Computed values

cubic perovskite KNbO3; HSE03; theoretical Eg^dir: 3.092 eV
In2Ga3Al3N8 in Pm, no. 6, shear strain of +1.12% between the [001] and [010] directions; HSE06@PBE; theoretical Eg^dir: 2.101 eV
SnC in P63mc, +3% uniaxial strain along [1-100], other dimensions held; HSE03; theoretical Eg^dir: 1.331 eV
SnSi5 in Imm2, no. 44, P = 1 GPa; GW (G0W0@PBE); theoretical Eg^dir: 1.055 eV
GeSi3O8 in Pmmm, at 15 GPa; PBE+D2; theoretical Eg^dir: 4.603 eV
Sn2S3Se in P3m1, no. 156, +1% biaxial (0001) strain at constant perpendicular cell length; GW (G0W0@LDA); theoretical Eg^dir: 1.390 eV
Zn2PI in P3m1; DFT-r2SCAN; theoretical Eg^dir: 1.253 eV
InGa3S4 in P3m1; DFT-HSE06; theoretical Eg^dir: 2.245 eV
Mg4ZrN4 in P-43m, no. 215, +0.5% equibiaxial strain in (001); PBE0@PBE; theoretical Eg^dir: 4.512 eV
K4CuAgP2 in C2/m, no. 12, +1.5% equibiaxial strain in (100); DFT-PBEsol; theoretical Eg^dir: 1.195 eV
Cs2AgYCl6 in Fm-3m; DFT-PBEsol; theoretical Eg^dir: 4.043 eV
diamond cubic Si in Fd-3m; optB88-vdW; theoretical Eg^dir: 2.638 eV; vs measured: smallest direct gap = 3.37 eV (0 K, at Gamma point)
ZnCdTe2 in P-4m2, no. 115, +1.2% equibiaxial strain in (001); PBE0; theoretical Eg^dir: 2.612 eV
SrLa2ZrO6 in P2_1/c, no. 14; HSE06@PBE; theoretical Eg^dir: 4.915 eV
cubic BaTiO3; RPBE; theoretical Eg^dir: 1.941 eV; vs measured: band gap = 3.41 eV (thermal gap from high-temperature equilibrium conductivity (above 600 C), conductivity minimum vs PO2)
trigonal Se in P3_221, no. 154, -2.25% [11-20] uniaxial strain, lateral dimensions fixed; rev-vdW-DF2; theoretical Eg^dir: 0.429 eV; vs measured: unstrained Se (P3221): smallest direct gap = 1.95 eV (at an unstated temperature)